Calculated properties

DFT (PBEsol) predicts that inverse spinel magnesium indium sulfide (#74) has a length of lattice vector a of 7.627 Å and a unit-cell parameter c of 10.680 Å. HSE06 hybrid DFT predicts that WOCl4 (tungsten oxytetrachloride) (#79) has a length of lattice vector a of 9.478 Å and a unit-cell parameter c of 3.988 Å. Measurements on it find a = 8.48, c = 3.995 Å (crystal structure determination). BLYP predicts that YbTe (ytterbium telluride) (#225) has a length of lattice vector a of 6.466 Å. In the lab, it shows a = 6.36 Å. DFT-LDA gives zinc-blende manganese sulfide a length of lattice vector a of 4.868 Å. Measurements on it find a = 5.6 Å (sphalerite, 298 K). revPBE+D3 predicts that C15 ZrCo2 (Fd-3m) has a length of lattice vector a of 6.795 Å. In the lab, ZrCo2 (Fd-3m) shows a = 6.9 Å (C15). vdW-DF-cx predicts that MnPt (P4/mmm) has a length of lattice vector a of 2.769 Å and a unit-cell parameter c of 3.680 Å. Measurements on it find a = 2.726, c = 3.712 Å (diffraction). vdW-DF-cx predicts that SbAs (antimony arsenide) (#160) has a length of lattice vector a of 4.064 Å and a unit-cell parameter c of 10.642 Å. In experiments on SbAs (R3m), a = 4.066, c = 10.889 Å (single crystal, 295 K, single-crystal X-ray diffraction). r2SCAN0 gives Zr5Pb3 (#193) a length of lattice vector a of 8.579 Å and a unit-cell parameter c of 5.836 Å. Experiment gives it a = 8.53 Å (Mn5Si3 type). vdW-DF3-opt2 predicts that Rb4Ge(P2S6)2 (#15) has a length of lattice vector a of 12.034 Å, a lattice parameter b of 7.931 Å, a unit-cell parameter c of 23.481 Å and a lattice angle β of 99.72 °. BLYP predicts that Ca2AlNbO6 (#14) has a length of lattice vector a of 5.437 Å, a lattice parameter b of 5.521 Å, a unit-cell parameter c of 9.438 Å and a lattice angle β of 125.05 °. Measurements on Ca2AlNbO6 (P21/c) find a = 5.374, b = 5.414 Å (X-ray powder diffraction, on the paper's own axes). r2SCAN+D4 predicts that NdAlGe (I41md) has a length of lattice vector a of 4.252 Å and a unit-cell parameter c of 14.635 Å. As measured, it has a = 4.236, c = 14.657 Å (LaPtSi-type tetragonal, 300 K, powder XRD). RPBE predicts that TlBiTe2 (thallium bismuth telluride) (#166) has a length of lattice vector a of 4.644 Å and a unit-cell parameter c of 24.647 Å. In the lab, TlBiTe2 (R-3m) shows a = 4.526, c = 23.116 Å (CsCl2I type). r2SCAN+D4 predicts that TlPbI3 (thallium lead iodide) (#63) has a length of lattice vector a of 4.648 Å, a lattice parameter b of 15.118 Å and a unit-cell parameter c of 11.897 Å. When TlPbI3 (Cmcm) is measured, a = 4.625, b = 14.885, c = 11.857 Å (diffraction, on the paper's own axes). DFT (PBEsol) predicts that EuTiO3 (europium titanate) (#221) has a length of lattice vector a of 3.877 Å. When it is measured, a = 3.897 Å (perovskite, cubic or pseudocubic cell). B3LYP gives NbS2Cl2 (#12) (remark: it relaxed far from the starting structure) a length of lattice vector a of 6.441 Å, a lattice parameter b of 11.290 Å, a unit-cell parameter c of 10.992 Å and a lattice angle β of 106.64 °. When NbS2Cl2 (C2/m) is measured, a = 6.278, b = 11.091, c = 6.693 Å (crystal structure determination, on the paper's own axes). HSE06+D3 predicts that Tl2Te3 (Cc) has a length of lattice vector a of 11.813 Å, a lattice parameter b of 6.543 Å, a unit-cell parameter c of 10.121 Å and a lattice angle β of 123.39 °. revPBE+D3 gives EuMg2Sb2 (P-3m1) a length of lattice vector a of 4.628 Å and a unit-cell parameter c of 7.468 Å. Experimentally, it has a = 4.653, c = 7.667 Å (trigonal CaAl2Si2-type, single crystal, 6.6 K, single-crystal neutron diffraction). r2SCAN meta-GGA gives CoB (cobalt monoboride) (#62) a length of lattice vector a of 5.115 Å and a unit-cell parameter c of 3.882 Å. Experiment gives it a = 5.247, b = 3.045, c = 3.954 Å (Guinier powder XRD, on the paper's own axes). HSEsol predicts that tetragonal silver gallium sulfide has a length of lattice vector a of 5.680 Å and a unit-cell parameter c of 10.394 Å. In experiments on it, a = 5.757, c = 10.304 Å (X-ray diffraction). r2SCAN+D4 predicts that Sr5Nb4O15 (#165) has a length of lattice vector a of 5.662 Å and a unit-cell parameter c of 22.883 Å. As measured, Sr5Nb4O15 (P-3c1) has a = 5.655 Å (powder X-ray diffraction). r2SCAN+D4 predicts that chalcopyrite CuInS2 (I-42d) has a length of lattice vector a of 5.498 Å and a unit-cell parameter c of 11.098 Å. Experimentally, CuInS2 (I-42d) has a = 5.528, c = 11.08 Å (chalcopyrite, 298 K). B3LYP predicts that cubic Laves phase HfZn2 has a length of lattice vector a of 7.424 Å. Experimentally, it has a = 7.32 Å (experimental value quoted from Drašner and Blažina). BEEF-vdW predicts that K2Au2SnS4 (P-1) has a length of lattice vector a of 7.521 Å, a lattice parameter b of 8.513 Å, a unit-cell parameter c of 9.510 Å, a lattice angle α of 71.31 °, a lattice angle β of 82.02 ° and a unit-cell parameter γ of 67.80 °. PBE0 predicts that rock-salt strontium sulfide has a length of lattice vector a of 6.034 Å. In experiments on it, a = 6.02 Å (298 K).